Calculated properties

Calculations on Tl2ZrSe3 (P21/m) with PET-OMAD-S (machine-learned potential) yield a volume of 27.1 Å³/atom. Calculations on monoclinic C1 I6 Si2 Y6 (C2/m) with LDA yield a volume of 28.6 Å³/atom. With r2SCAN, we obtain for monoclinic As3 Ca4 Cd2 P1 Zn2 (Pm) a volume of 24.0 Å³/atom. Calculations on tetragonal Bi1 Ta1 Ti2 (P4/mmm) with PBEsol yield a volume of 18.4 Å³/atom. Calculations on monoclinic K2 Rh2 S3 Se1 (Cm) with r2SCAN yield a volume of 20.9 Å³/atom. With PET-OMAD-S (machine-learned potential), we obtain for tetragonal Al2 C1 Sc4 Si1 Zr2 (I4/mmm) a volume of 20.4 Å³/atom. With SevenNet-l3i5 (machine-learned potential), we obtain for orthorhombic In2 N4 Si1 Zn1 (Fmm2) a volume of 13.2 Å³/atom. Calculations on monoclinic Al1 Ga1 In1 Mn3 (Pm) with PBEsol yield a volume of 14.0 Å³/atom. With PBEsol, we obtain for orthorhombic thallium nickelate (Pnma) (remark: doubtful) a volume of 10.5 Å³/atom. In the lab, TlNiO3 (P21/c) shows a volume of 10.66 Å³/atom (diffraction). With PBEsol, we obtain for trigonal C4 Nb1 Si2 W1 (P3m1) a volume of 11.7 Å³/atom. Calculations on monoclinic Ag4 Au1 Sn1 (C2/m) with WC yield a volume of 18.1 Å³/atom. Calculations on Zn3HgS2Se2 (C2) with Stillinger-Weber (force field) yield a volume of 22.6 Å³/atom. With SevenNet-l3i5 (machine-learned potential), we obtain for monoclinic Co5 In2 Ni1 (Cm) a volume of 14.0 Å³/atom. Calculations on orthorhombic C4 Fe4 Lu1 Sc1 (F222) with MACE-MPA-0 (machine-learned potential) yield a volume of 10.6 Å³/atom. With MACE-MPA-0 (machine-learned potential), we obtain for tetragonal Nb1 Ni8 Rh4 W3 (I4/mmm) a volume of 13.0 Å³/atom. Calculations on rhombohedral Mo7 Ta1 (R-3m) with PET-OMat-S (machine-learned potential) yield a volume of 16.1 Å³/atom. With N12, we obtain for orthorhombic Ir1 La3 O7 (Cmcm) a volume of 14.2 Å³/atom. Calculations on Ag2IrCu21 (P2/m) with r2SCAN yield a volume of 12.1 Å³/atom. With r2SCAN, we obtain for tetragonal Cu2 Pd1 Zn3 (P4/mmm) a volume of 13.0 Å³/atom. Calculations on monoclinic Mo1 S6 Sn1 W1 (Cm) with r2SCAN+D3(BJ) yield a volume of 19.7 Å³/atom. Calculations on tetragonal Fe6 Ga1 Ge1 (P4/mmm) with PBEsol yield a volume of 11.3 Å³/atom. Calculations on monoclinic As4 O2 S1 Se3 (Cm) with SevenNet-0+D3(BJ) (machine-learned potential) yield a volume of 20.5 Å³/atom. Calculations on orthorhombic Cu2 Fe3 Ni3 (Cmmm) with PBEsol yield a volume of 11.0 Å³/atom. Calculations on beta-strontium orthosilicate (P2_1/c) with r2SCAN yield a volume of 14.0 Å³/atom. Calculations on Zr2Co3Ni3 (Pmmm) with PET-OMat-S (machine-learned potential) yield a volume of 13.0 Å³/atom. With PET-OMAD-S (machine-learned potential), we obtain for rhombohedral Al4 Cu1 (R-3m) a volume of 15.0 Å³/atom. Calculations on K2NiF4-type dicalcium silicate with HSE06 yield a volume of 10.6 Å³/atom. Experiment gives Ca2SiO4 (P21/c) a volume of 12.37 Å³/atom (diffraction). Calculations on triclinic As1 Be2 Sb3 Si1 Sn1 (P1) with HSE06 yield a volume of 24.6 Å³/atom. Calculations on tetragonal Ca1 Co2 Sb2 (I4/mmm) with MACE-MPA-0 (machine-learned potential) yield a volume of 19.8 Å³/atom. With PET-OMat-S (machine-learned potential), we obtain for rhombohedral Al1 In1 P1 Sb1 (R3m) a volume of 27.9 Å³/atom. With PET-OMat-S (machine-learned potential), we obtain for hexagonal Fe2 Yb1 (P6_3/mmc) a volume of 15.3 Å³/atom. With PBEsol, we obtain for rhombohedral Cu2 Ga1 Rh1 Sc4 (R-3m) a volume of 16.9 Å³/atom.